crystal, symmetry, system, experiment, method, volume [Å³ per atom]
rhombohedral CoPtH6, No. 148, -, -, HSE06, 7
zinc blende MnN, -, -, -, MACE-MPA-0 (machine-learned potential), 10
monoclinic Zr2CoNi, No. 11, -0.5% (001) biaxial strain, -, GGA-PBEsol, 16
VF4, P21/c, -, volume 12.83 Å³/atom (diffraction), vdW-DF2, 13
Ir3Au, R-3m, -, -, r²SCAN, 15
trigonal YHfSbO6, No. 149, -, -, r²SCAN, 13
orthorhombic Sr6Cu2AuBi3, No. 71, -, -, r²SCAN, 31
monoclinic Na2Cu2ZrTe4, No. 12, -, -, r2SCAN+D3(BJ)-ATM, 25
monoclinic PbZnSe2, No. 8, -, -, GGA-PBEsol, 28
tetragonal Al2Ir, No. 123, -, -, LDA, 17
NaGaAs, C2/m, -, -, HSE06, 23
SrCa2Ga4, Immm, +3.6% biaxial strain in the (001) plane, -, HSEsol, 27
Ta2As, P-62m, -, -, HSE06, 17
tetragonal Ag4Si, No. 121, -, -, LDA, 17
emplectite (CuBiS2), -, P = 1.5 GPa, CuBiS2 (Pnma) at ambient pressure: volume 21.85 Å³/atom (diffraction), GGA-PBEsol, 21
tetragonal SrPb3O4, No. 107, -, -, HSE06, 22